- α-cadmium diphosphide, under uniaxial strain of -1% in the [010] direction: GGA-PBEsol static dielectric constant 11.6
- Zn2Cd4Se5Te (P3m1): r2SCAN+SOC (remark: doubtful: it includes the strain energy of another functional's geometry) formation energy -0.70 eV per atom
- La2B3C (Imm2): GGA-PBEsol density of states within about 0.2 eV of the Fermi level 0.378 states/eV per atom, shear modulus (Hill average) 125.9 GPa, Young's modulus (Hill average) 295.8 GPa, Poisson's ratio (Hill average) 0.174, longitudinal speed of sound in a polycrystal 6.672 km/s, transverse speed of sound in a polycrystal 4.190 km/s
- Si3C (P3m1), at p = 3 GPa: GGA-PBEsol (remark: doubtful: the cell's symmetry or starting geometry may have kept it from a lower structure) volume 14.1 Å³ per atom
- GaLaO2S (P4mm): HSE06+D3 density 5.446 g/cm³, mean distance to the nearest neighbour 2.139 Å, lattice constant a 3.840 Å, lattice constant c 5.638 Å, mean distance from the La site to its 4 nearest neighbours 2.392 Å
- VTaLa2O8 (I-4m2): GGA-PBEsol bulk modulus 117 GPa
- Be2TeSe (Cmmm): GGA-PBEsol volume 20.3 Å³ per atom
- GaIn2P2As (Cm), constrained to the In2GaP2Sb lattice: r²SCAN mean distance to the nearest neighbour 2.511 Å, mean distance from the As site to its 4 nearest neighbours 2.638 Å
- PtCoF6 (R-3), biaxial ε_∥ = -1.6%, (10-10) plane: PBEsol+DMFT theoretical band gap 2.58 eV
- Pt3IrCa2 (R-3m): HISS density of states within about 0.2 eV of the Fermi level 0.290 states/eV per atom
- ScSbFe2O6 (R3): r²SCAN (remark: not the ground state) density 5.523 g/cm³, mean distance to the nearest neighbour 2.019 Å, lattice constant a 5.274 Å, lattice constant c 14.02 Å, mean distance from the Fe site to its 6 nearest neighbours 2.148 Å
- BeAg2GeTe3Se (P1), +1.5% biaxial strain in the (001) plane: PET-OMAD-S (machine-learned potential) volume 26.7 Å³ per atom
- InCuSb (P4/nmm): MACE-MPA-0 (machine-learned potential) volume 23.2 Å³ per atom
- MoZr3 (Imma): r2SCAN+D3(BJ)-ATM+SOC density of states within about 0.4 eV of the Fermi level 1.156 states/eV per atom
- Li5KF6 (C2/m): HSEsol theoretical band gap 9.53 eV
- rhombohedral BaTiO3 (R3m), at 15 GPa: GGA-PBEsol bulk modulus 244 GPa [experiment: BaTiO3 (rhombohedral perovskite, R3m): bulk modulus = 124 GPa (175 K, high-pressure neutron powder diffraction)]